Computed values

BiSO3F [P21/m] | r2SCAN (remark: elastically unstable) | ρ: 4.91 g cm⁻³
GaInSb2 [I-42d] | HSE06 | computed E_g (direct): 0.57 eV | computed band-gap energy (incl. SOC): 0.32 eV | computed smallest direct gap including spin–orbit coupling (SOC): 0.32 eV; vs lab value: Ga0.5In0.5Sb (alloy, F-43m): band gap 0.34 eV, band gap 0.43 eV
RhLaNaH5 [P4/nmm] | r2SCAN | occupation n_1s per H atom: 1.2 | centroid of the occupied H 1s PDOS (E_VBM = 0): -4.78 eV
Be2GeSiN4 [I-4] | r2SCAN | C16: -1.4 GPa
C4H10CuN2O4 [C2/m] | r2SCAN+rVV10 | C46: 1.7 GPa
V2PuTlO8 [C2/m] | r2SCAN+U | occupation n_6s per Tl atom: 1.9 | centroid of the occupied Tl 6s PDOS (E_VBM = 0): -1.97 eV | occupation n_6p per Tl atom: 0.4 | centroid of the occupied Tl 6p PDOS (E_VBM = 0): -2.58 eV | occupation n_6d per Pu atom: 1.5 | centroid of the occupied Pu 6d PDOS (E_VBM = 0): -3.43 eV
Sn2Fe [Fm-3m] | r2SCAN | Fe 3d projected DOS at the Fermi level (states/eV per Fe atom): 0.84 | Sn 5s projected DOS at the Fermi level (states/eV per Sn atom): 0.073 | Sn 5p projected DOS at the Fermi level (states/eV per Sn atom): 0.19
FeZnRb4Cs2O5 [Cm] | HSE06 | computed bandgap energy: 2.43 eV
Pd2Mg5 [Ibam] | r2SCAN | mean atomic volume: 18.6 Å³/atom; vs lab value: Pd2Mg5 (P63/mmc): volume 18.99 Å³/atom (diffraction)
CeAsO4 [I41/amd] | r2SCAN+U shifted to the HSE06 gap | refractive index for 589 nm light polarised normal to the c axis: 1.78 | refractive index n_c at 589 nm: 1.85; vs lab value: CeAsO4 (gasparite, monazite type, P21/c): refractive index 1.92 (at 589 nm, greatest principal value, natural mineral), refractive index 1.825 (at 589 nm, middle principal value, natural mineral)
Ga2CuNi4La [R-3m] | r2SCAN | occupation n_3d per Cu atom: 9.7 | DOS-weighted average of E − E_F over occupied Cu 3d states: -3.15 eV | occupation n_4s per Ga atom: 1.3 | DOS-weighted average of E − E_F over occupied Ga 4s states: -7.26 eV | occupation n_4p per Ga atom: 2.6 | DOS-weighted average of E − E_F over occupied Ga 4p states: -3.50 eV
ReTlCl6 [R-3] | r2SCAN+rVV10 | avg. Bader vol. (Tl): 29.4 Å3 | avg. Bader vol. (Re): 12.3 Å3 | avg. Bader vol. (Cl): 26.0 Å3
La4CoAu [C2/c] | r2SCAN | La 5d projected DOS at the Fermi level (states/eV per La atom): 1.03 | La 4f projected DOS at the Fermi level (states/eV per La atom): 0.099 | Co 3d projected DOS at the Fermi level (states/eV per Co atom): 0.32 | Au 5d projected DOS at the Fermi level (states/eV per Au atom): 0.085
Al3BaGe3 [Pm-3n] | r2SCAN | DOS at the Fermi level: 0.14 per eV per atom
CeRh2Ge2 [I4/mmm] | r2SCAN | DOS at the Fermi level: 0.76 per eV per atom
Au3PdF9 [Cc] | r2SCAN | mean atomic volume: 15.6 Å³/atom